1. stannite Cu2ZnSiTe4 [I-42m], wavelength: 980, thickness: 1500, diameter: 30, bias: 3, gap: G0W0, bands: hse06: a photodiode's simulation (drift-diffusion, with G0W0's gap, HSE06's carriers and r²SCAN's spectrum) photodiode 3 dB bandwidth 18.06 GHz, photodiode quantum efficiency (QE) at 980 nm 100 %, efficiency-bandwidth product 18.00 GHz, saturation photocurrent density 1550.7 A/cm²
2. Fe5Sn [P-3m1]: phonons alone in PBEsol, with the spins held in order, at 300 K electron mean free path due to electron-phonon scattering at 300 K 11.8 nm, electron-phonon resistivity ρe-ph at T = 300 K 12.25 μΩ cm
3. Fe3Pt [Fm-3m]: r2SCAN ρ_calc 11.59 g/cm^3, energy above the lowest-energy combination of other phases 26 meV atom⁻¹, cohesive energy per atom 5.10 eV atom⁻¹, N(EF) 0.58 per eV per atom
4. Sc2CSb [P63/mmc, no. 194], (10-10)-oriented surface: r2SCAN work function Φ 3.72 eV
5. Ti4O5 (titanium oxide) [I4/m, no. 87]: harmonic phonons (r²SCAN+U, with PBEsol+U's Born charges) r2SCAN+U frequency of the lowest zone-center optical mode (imaginary reported as negative) 164 cm^-1, mean phonon wavenumber at the r²SCAN+U level 361 cm^-1, vibrational zero-point energy at the r2SCAN+U level 67.1 meV atom⁻¹, upper limit of the r²SCAN+U phonon spectrum 657 cm^-1, r2SCAN+U lattice heat capacity per unit volume at 298 K in the harmonic approximation 3.023 MJ/(m³·K)
6. alpha-BiAsO4: r2SCAN cell volume per atom 13.5 Å³ per atom; vs experiment: volume 13.35 Å³/atom (diffraction)
7. Tb2Ni3Si5 (terbium nickel silicide) [Ibam, no. 72]: PBEsol minimum eigenvalue of the electron-phonon resistivity tensor ρe-ph at 300 K 19.13 μΩ cm, ratio of the resistivity along the least conductive direction to that along the most conductive 1.89, phonon contribution to the electrical resistivity at 77 K (Ziman formula) 2.63 μΩ cm, temperature coefficient of resistivity (TCR) due to electron-phonon scattering at 300 K 0.394 % per K, Drude transport lifetime τtr at T = 300 K 21.1 fs, PBEsol plasma energy 3.19 eV
8. Ca2Ni2Cu [Immm]: r2SCAN bulk modulus K 69 GPa